Simulation summary

MgHgS2 (space group P-4m2), uniaxial strain ε = -2% along [100] by r2SCAN meta-GGA → volume per atom 24.1 Å³ per atom
ZnSiAs2 (space group R3m) by DFT-LDA (remark: without LO-TO splitting) → highest phonon wavenumber at q = 0 (without LO–TO splitting) 437 1/cm
W3NbRh2 (space group Fmm2) by HSE06 hybrid DFT → near-Fermi-level density of states (DOS, window half-width ≈ 0.2 eV) 0.733 states/eV per atom
WZn2Ag (space group P4/mmm) by HSE06 hybrid DFT (remark: without LO-TO splitting) → highest phonon wavenumber at q = 0 (without LO–TO splitting) 208 1/cm
Mo2Ru (space group I4/mmm), lattice parameters set to Ta2Ru values by revTPSS → near-Fermi-level density of states (DOS, window half-width ≈ 0.2 eV) 1.318 states/eV per atom, Fermi velocity averaged over the Fermi surface 3.878 10⁵ m/s
SrMoF6 (space group C2/m), +1.5% biaxial strain in (100), no Poisson relaxation by HSE06 hybrid DFT → largest single-site spin moment (m_max) 1.259 μ_B
Hf2PdN (space group R3m) by HSE06 hybrid DFT → near-Fermi-level density of states (DOS, window half-width ≈ 0.2 eV) 0.437 states/eV per atom, Fermi velocity averaged over the Fermi surface 3.768 10⁵ m/s
CdZnSe2 (space group R3m), under biaxial strain of -2% in the (0001) plane by HSE06 hybrid DFT → calculated energy band gap 1.66 eV [experimental value: unstrained CdZnSe2 (alloy, F-43m): band gap = 2.1 eV (experimental value quoted from Adachi's 2009 compilation)]
In5P2As3 (space group I-4m2) by WC → E_form -0.19 eV atom⁻¹
Mg4As2O (space group I4/mmm) by DFT-LDA → bulk modulus K 85 GPa
Mg3SSe2 (space group P3m1) by DFT-LDA → conduction-band effective mass 0.21 mₑ
RbNa2H3 (space group Immm) by DFT (PBEsol) → volume per atom 18.0 Å³ per atom
vacancy-ordered double perovskite Cs2TeBr6 by r2SCAN meta-GGA → lowest zone-center optical phonon frequency (negative if imaginary) 29.60 1/cm
NaAlSe2 (space group C2) by DFT (PBEsol) (remark: without LO-TO splitting) → highest phonon wavenumber at q = 0 (without LO–TO splitting) 436 1/cm
Ir2Ag3 (space group R-3m) by HSE06 hybrid DFT → E_form 0.34 eV atom⁻¹
GeRu2O6 (space group P-31m) by DFT (PBEsol) → volume per atom 9.8 Å³ per atom